monoclinic Pt2SSe3 in No. 8, sheet, 2 layers | rev-vdW-DF2 | calculated band gap 0.39 eV
rhombohedral In2GaAl2P5 in No. 160, (11-20) slab, 6.0 Å film | r2SCAN+SOC (remark: doubtful: it includes the strain energy of another functional's geometry) | surface energy 0.88 J/m²
rhombohedral ZnSiAsSb in No. 160 | DFT (PBEsol) | density of states within about 0.4 eV of the Fermi level 0.088 states/eV per atom
tetragonal YScPt2Bi2 in No. 115, Sb substituting for Bi (site 2 of 2), 1 in 8 | PET-MAD-S 1.6+D3(BJ) (machine-learned potential) | substitution energy -0.69 eV
monoclinic Ta3S5Te in No. 8 | PBE+D3(BJ) | lattice constant a 15.81 Å | lattice constant b 3.327 Å | lattice constant c 7.450 Å | density 7.427 g/cm³ | mean distance to the nearest neighbour 2.466 Å | β of the conventional cell 108.6 °
MgCdSTe in R3m, In substituting for Cd, 1 in 7 | DFT (r2SCAN) | calculated gap between filled and empty levels 0.000 eV
alpha-GeSe, sheet, 1 layer | HSE06@PBE | calculated smallest direct gap 1.616 eV [expt.: GeSe (Pnma): smallest direct gap = 1.52 eV (nanostructure, 4 layers, diffuse reflectance)]
SnPt2S3Se3 in Cm, sheet, 1 layer | SCAN (remark: doubtful) | ionization potential 5.82 eV
triclinic HfZr5N6 in No. 2, Sc substituting for Zr (site 2 of 3), 1 in 10 | DFT (PBE) | density of states within about 0.4 eV of the Fermi level 0.296 states/eV per atom
rock-salt NaCl in No. 225, neutral missing Na atom, 32-atom cell | DFT (PBEsol) | calculated widest gap near the Fermi level 5.145 eV | calculated gap between filled and empty levels 0.000 eV [expt.: undoped NaCl (rock salt, Fm-3m): band gap = 8.75 eV (mostly low-temperature values)]
Ga3PAs2 in Imm2, (100) surface, 6.0 Å film | PBE0@PBE | electron affinity 4.18 eV
orthorhombic GaTeCl in No. 58, sheet, 2 layers | PBE+D3 | electron affinity 4.24 eV
orthorhombic Ta4V in No. 69, (010) slab, 6.9 Å film | DFT (PBE) | calculated band gap 0.00 eV
monoclinic Mn2Fe2Co in No. 12, (100) slab, 11.5 Å film | PET-OMat-S (machine-learned potential) | surface energy 2.70 J/m²
TaZrS4 in P2/m | vdW-DF-cx | formation energy -1.50 eV per atom
Sb2Se2Te, sheet | MS2 | electron affinity 4.78 eV
Ti, (001) film, about 12 Å thick, with Fe for the outermost Ti | DFT (r2SCAN) | net magnetic moment 0.70 μB per atom
rhombohedral LuScSbBi in No. 160, (11-20) slab, 8.6 Å film | PW91 (remark: doubtful: it includes the strain energy of another functional's geometry) | surface energy 0.93 J/m²
Cs2PdPt2Se4 in Fmmm, (110) surface, 8.6 Å film | DFT (r2SCAN) | surface energy 0.82 J/m²
rhombohedral GeSb2SeTe3 in No. 160 | HSEsol (remark: doubtful: the step to a band edge, which was taken from another method's bands, may not hold here) | calculated band gap 0.47 eV
Heusler LiAg2In in Fm-3m, neutral Li vacancy, 32-atom cell | DFT (r2SCAN) | mean outward shift of the defect site's first shell of neighbours -0.045 Å | largest shift of a host atom 0.045 Å
Co2InSb in C2/m, (100) surface, 6.0 Å film | DFT (PBE) | work function 3.87 eV
monoclinic CsRbSnBr3I3 in No. 5 | PET-OMAD-S (machine-learned potential) | formation energy -1.20 eV per atom
schafarzikite-type ZnSb2O4, neutral missing O atom (next to 2 Sb and 1 Zn), 28-atom cell | DFT (r2SCAN) | mean outward shift of the defect site's first shell of neighbours -0.084 Å | largest shift of a host atom 0.218 Å